Simulation summary

Al5As3Sb2 (space group Cm), (010) surface, 6.2 Å film / MS0 / VBM depth below vacuum 5.4 eV
orthorhombic Y5Rh2Au (space group Fmmm, No. 69), neutral missing rhodium atom, 32-atom simulation cell, with respect to the elemental phases / DFT (LDA) (remark: doubtful: it includes the strain energy of another functional's geometry) / energy of formation 2.6 eV
rhombohedral ordered Fe2Se1.5S1.5 (space group R32, No. 155) / SevenNet-0 (machine-learned potential) (remark: doubtful: the cell and its end members may not have kept one structure) / mixing enthalpy with respect to R-3c Fe2Se3 and R-3c Fe2S3 10.04 meV per atom
tetragonal Ta2NbIr (space group P42/mmc, No. 131), platinum incorporated on the iridium sublattice, 1 out of 8 / r²SCAN+D3(BJ) / energy of substitution 0.2 eV
trigonal AlPSiS (space group P3m1, No. 156) / rVV10 / E_f -0.6 eV atom⁻¹
hexagonal Ca3IrIn3Ge2 (10-10) (space group P-62m, No. 189), thickness t = 6.3 Å / PET-OMAD-S (machine-learned potential) / specific surface energy 0.9 J/m2
tetragonal Ti5NiGa4 (110) (space group P4/mmm, No. 123), thickness t = 7.8 Å / hybrid DFT (HSE06) / electron work function 4.1 eV
cubic HfWZn4 (space group F-43m, No. 216), neutral antisite hafnium on the zinc sublattice, 24-atom simulation cell / DFT (r2SCAN) / density of states within about 0.4 eV of the Fermi energy 0.536 states/eV per atom
C54-TiSi2, cadmium incorporated on the titanium sublattice, 1 out of 12 / r²SCAN-L (remark: doubtful: it includes the strain energy of another functional's geometry) / energy of substitution 4.1 eV
trigonal CoAg (space group P-3m1, No. 164), cadmium incorporated on the silver sublattice (site 3 of 3), dopant: Cd, 4.17% / DFT (r2SCAN) (remark: doubtful: the cells may differ in a second way, such as a distortion that only some of them made, so their differences needn't come from the stated change) / density of states within about 0.4 eV of the Fermi energy 0.646 states/eV per atom / DOS spin polarization near EF -57.07 % / total spin moment per cell 46.12 μ_B / maximum site-projected spin moment 2.091 μ_B
Cu3AsSe4 (space group I-42m), Cd substituting for As, 1 in 4 / SG4 / density of states within about 0.4 eV of the Fermi energy 0.473 states/eV per atom
cubic ordered Cs0.75K0.25Au (space group Im-3m, No. 229) / AM05 / transverse acoustic velocity vT in polycrystalline form 1.084 km s⁻¹ / elastic-constant Debye temperature TD 108.2 K
tetragonal SrTiO3 (space group I4/mcm, No. 140), cerium incorporated on the strontium sublattice, 1 out of 8 / hybrid DFT (HSE06) (remark: doubtful: the moment doesn't fit the electron count, so bands are partly filled on this k-mesh) / computed largest energy gap near the Fermi level 1.848 eV / computed energy gap between occupied and unoccupied states 0.000 eV / total spin moment per cell 1.499 μ_B / maximum site-projected spin moment 0.966 μ_B [experimental value: SrTiO3 (perovskite, I4/mcm): band gap = 3.25 eV (single crystal, 8 K, time-gated photoluminescence)]
tetragonal Co2PtNi2 (space group I4/mmm, No. 139) / HSE03 (remark: doubtful: the run may have ended in a false, metastable or unconverged electronic or spin state) / density of states within about 0.2 eV of the Fermi energy 0.593 states/eV per atom / DOS spin polarization near EF -59.41 % / maximum site-projected spin moment 2.086 μ_B
sodalite-type Ca4Al6O13, nickel incorporated on the aluminum sublattice, 1 out of 12 / DFT (r2SCAN) / total spin moment per cell 3 μ_B / maximum site-projected spin moment 1.973 μ_B
orthorhombic Ta2AlC (space group Cmcm, No. 63) / DFT (r2SCAN) / computed bandgap 0.0 eV [experimental value: Ta2AlC (211 MAX phase, P63/mmc): band gap = 0 eV (a metal, no gap)]